With PBE, we obtain for NiHfF6 [Fm-3m, No. 225] a density of 4.498 g/cm³, a mean distance to the nearest neighbour of 2.005 Å, a lattice constant a of 8.034 Å and a mean distance from the Hf site to its 6 nearest neighbours of 2.004 Å.

Calculations on Ba6VSiO10 [I-42m, No. 121] with PBEsol yield a net moment of 0.06 μB/atom.

Calculations on silver gallium ditelluride [I-42d, No. 122] with PBE yield a volume of 31.6 Å³/atom. Measurements on AgGaTe2 (I-42d) find a volume of 29.51 Å³/atom (diffraction).

Calculations on TbNiGa [Pnma] with PBE yield a volume of 18.1 Å³/atom.

Calculations on NbW2CN2 [C2, No. 5] with r2SCAN yield a density of states within about 0.2 eV of the Fermi level of 0.298 states/eV per atom.

With PBE, we obtain for L10 iron platinum [P4/mmm, No. 123] ((001) biaxial strain, ε = -0.8%) a lattice constant a of 2.702 Å, a lattice constant c of 3.799 Å, a density of 15.02 g/cm³, a mean distance to the nearest neighbour of 2.694 Å, a shortest distance from Fe to its first shell of neighbours of 2.694 Å and a longest distance from Fe to its first shell of neighbours of 2.702 Å. When unstrained FePt (P4/mmm) is measured, a = 2.722, c = 3.7 Å. When unstrained FePt (tetraferroplatinum, tetragonal, P4/mmm) is measured, the density is 15.16 g/cm³.

Calculations on BaPd2P2 [P4/mmm] (at 2 GPa) with CHGNet 0.3.0 (machine-learned potential) (remark: without LO-TO splitting) yield a top optical phonon of 287 cm-1.

With PBE+D3(BJ), we obtain for InGa7Se8 [P3m1, No. 156] (sheared by +2.4% between the [1-100] and [0001] axes) a calculated smallest direct gap of 0.642 eV.

With Tersoff (force field), we obtain for SiGe7 [P-43m] (-1% biaxial strain in the (110) plane) (remark: without LO-TO splitting) a top optical phonon of 423 cm-1.

Calculations on HfSnSSe3 [P3m1, No. 156] with PBE+D3(BJ) (remark: doubtful) yield a hole mass (harmonic mean over directions) of 0.554 m_e.

Calculations on Ni2Cu3 [C2/m, No. 12] with LDA (remark: doubtful: the average over energy may be far from the value at the Fermi level itself, and can even change the other way) yield a density of states within about 0.2 eV of the Fermi level of 0.825 states/eV per atom.

Calculations on SrSnO3 [P63mc] with r2SCAN yield a volume of 16.5 Å³/atom. In experiments on SrSnO3 (Pnma), the volume is 13.07 Å³/atom (diffraction).